First-principles data

- rhombohedral Cd9SnSe8 (R3m), far pair: HSE theoretical largest E_g near the Fermi energy 0.362 eV, theoretical ε(lowest unoccupied) − ε(highest occupied) 0.362 eV, net spin magnetic moment per cell 4 Bohr magnetons, maximum local spin moment 0.467 Bohr magnetons
- orthorhombic Sr4RuGaO8 (Cmmm), neutral Sr vacancy (VSr) (site 1 of 2), 28-atom cell: PBE0-1/3 (remark: not the ground state; doubtful: the run may have ended in a false, metastable or unconverged electronic or spin state) theoretical largest E_g near the Fermi energy 1.408 eV, theoretical ε(lowest unoccupied) − ε(highest occupied) 0.000 eV, maximum local spin moment 1.452 Bohr magnetons
- Sr3AsClBr2 (P4/mmm): HSE theoretical largest E_g near the Fermi energy 2.311 eV, theoretical ε(lowest unoccupied) − ε(highest occupied) 2.311 eV
- triclinic Sc2BiSbTe6 (P1), Ti incorporated on the Sc sublattice (TiSc) (site 2 of 2), 1 in 6: HSE06+D3(BJ) theoretical largest E_g near the Fermi energy 0.894 eV, theoretical ε(lowest unoccupied) − ε(highest occupied) 0.894 eV, net spin magnetic moment per cell 1 Bohr magnetons, maximum local spin moment 0.972 Bohr magnetons
- triclinic MgS2O7 (P-1), Se incorporated on the S sublattice (SeS) (4-fold site), 1 in 8: HSE theoretical largest E_g near the Fermi energy 6.498 eV, theoretical ε(lowest unoccupied) − ε(highest occupied) 6.498 eV
- M-fergusonite LuNbO4: DD-RSH-CAM theoretical largest E_g near the Fermi energy 6.442 eV, theoretical ε(lowest unoccupied) − ε(highest occupied) 6.442 eV
- Cs2TiF4Cl2 (C2/m), S substituting for Cl, 1 in 8: HSE (remark: doubtful) theoretical largest E_g near the Fermi energy 2.076 eV
- BeCu2Cl4 (I-42m): CAM-B3LYP theoretical largest E_g near the Fermi energy 7.179 eV, theoretical ε(lowest unoccupied) − ε(highest occupied) 7.179 eV
- orthorhombic AgAlO2, Pb incorporated on the Al sublattice (PbAl), 1 in 8: r²SCAN theoretical largest E_g near the Fermi energy 1.310 eV, theoretical ε(lowest unoccupied) − ε(highest occupied) 0.000 eV; vs experiment: undoped AgAlO2 (Pna21): band gap = 2.83 eV
- brownmillerite Ba2In2O5: r2SCANh theoretical largest E_g near the Fermi energy 2.183 eV, theoretical ε(lowest unoccupied) − ε(highest occupied) 2.183 eV; vs experiment: optical gap = 2.94 eV (at an unstated temperature, by diffuse reflectance spectroscopy, on a polycrystal)
- X1-La2SiO5, Nb incorporated on the Si sublattice (NbSi), 1 in 4: HSE theoretical largest E_g near the Fermi energy 3.137 eV, theoretical ε(lowest unoccupied) − ε(highest occupied) 1.946 eV, net spin magnetic moment per cell 1 Bohr magnetons, maximum local spin moment 0.339 Bohr magnetons; vs experiment: La2SiO5 (P21/c): optical gap = 4.94 eV (undoped, indirect-allowed Tauc plot, diffuse reflectance)
- K2ThF6 (P-62m), Rb atom occupying a K lattice site, 1-in-12 replacement: B3LYP theoretical largest E_g near the Fermi energy 9.094 eV, theoretical ε(lowest unoccupied) − ε(highest occupied) 9.094 eV
- KCdCO3F (P-6c2), neutral O vacancy, 42-atom cell: HSE theoretical largest E_g near the Fermi energy 3.846 eV, theoretical ε(lowest unoccupied) − ε(highest occupied) 3.846 eV; vs experiment: undoped KCdCO3F (P-6m2): optical gap = 5.11 eV (powder, diffuse reflectance)
- trigonal Pb6S2Se3Te (P3m1): HSEsol theoretical largest E_g near the Fermi energy 0.800 eV, theoretical ε(lowest unoccupied) − ε(highest occupied) 0.800 eV
- ScNbO4 (Pnc2), Ta substituting for Nb, 1 in 8: GGA-PBEsol (remark: doubtful: the cell isn't fully relaxed) theoretical largest E_g near the Fermi energy 3.332 eV, theoretical ε(lowest unoccupied) − ε(highest occupied) 3.332 eV; vs experiment: ScNbO4 (P2/c): optical gap = 4.8 eV (from a fit with excitons, not a Tauc plot, at room temperature, by diffuse reflectance, on a powder)
- tetragonal TiPtO4 (I4_1md), P incorporated on the O sublattice (PO) (next to 2 Pt and 1 Ti), 1 in 24: HSE (remark: doubtful) theoretical largest E_g near the Fermi energy 0.983 eV
- RbLiMoO4 (Cc): DD-PBE0 theoretical largest E_g near the Fermi energy 8.295 eV, theoretical ε(lowest unoccupied) − ε(highest occupied) 8.295 eV
- α-SrSiO3 (C2/c), Ag incorporated on the Sr sublattice (AgSr) (site 2 of 2), 1 in 6: DD-RSH-CAM (remark: doubtful) theoretical largest E_g near the Fermi energy 5.369 eV
- rhombohedral GaAl5N5P (R3): HSE theoretical largest E_g near the Fermi energy 3.297 eV, theoretical ε(lowest unoccupied) − ε(highest occupied) 3.297 eV
- trigonal K2NaTa3O9 (P-3m1), Hf incorporated on the Ta sublattice (HfTa) (site 1 of 2), 1 in 6: r²SCAN theoretical largest E_g near the Fermi energy 3.029 eV, theoretical ε(lowest unoccupied) − ε(highest occupied) 0.000 eV
- Sr4OCl6 (P63mc), Ba substituting for Sr (10-fold site), 1 in 16: HSE theoretical largest E_g near the Fermi energy 5.989 eV, theoretical ε(lowest unoccupied) − ε(highest occupied) 5.989 eV
- orthorhombic Rb2H2SeO2Cl4 (Cmc2_1), neutral native H interstitial (H_i), 44-atom cell: GGA-PBEsol theoretical largest E_g near the Fermi energy 1.382 eV, theoretical ε(lowest unoccupied) − ε(highest occupied) 0.641 eV
- tetragonal MnSe (I-4m2): HSE theoretical largest E_g near the Fermi energy 3.073 eV, theoretical ε(lowest unoccupied) − ε(highest occupied) 3.073 eV, maximum local spin moment 4.398 Bohr magnetons; vs experiment: MnSe (NaCl type, Fm-3m): band gap = 2.5 eV
- rhombohedral Ga7AlP2As6 (R3m), Si incorporated on the Ga sublattice (SiGa) (site 6 of 7), 1 in 21: HSE (remark: doubtful) theoretical largest E_g near the Fermi energy 1.341 eV